Task: estimate the hybrid DFT (HSE06) result for Hg2CdS3 in Cc, no. 9.
Answer: calculated smallest valence-to-conduction band separation at the same k-point 0.95 eV

Task: estimate the r²SCAN+U result for HfTiO4 in P2/c (no spin).
Answer: calculated smallest valence-to-conduction band separation at the same k-point 3.82 eV

Task: estimate the hybrid DFT (HSE06) result for GaAl2N3 in Cmc21, no. 36.
Answer: calculated smallest valence-to-conduction band separation at the same k-point 4.78 eV and calculated fundamental gap including spin–orbit effects 4.78 eV
As measured, GaAl2N3 (alloy, P63mc) has a band gap of 4.87 eV (film, optical transmittance and reflectance).

Task: estimate the hybrid DFT (HSE06) result for Ag2CdSiSe2S2 in C2.
Answer: calculated smallest valence-to-conduction band separation at the same k-point 1.86 eV and calculated fundamental gap including spin–orbit effects 1.70 eV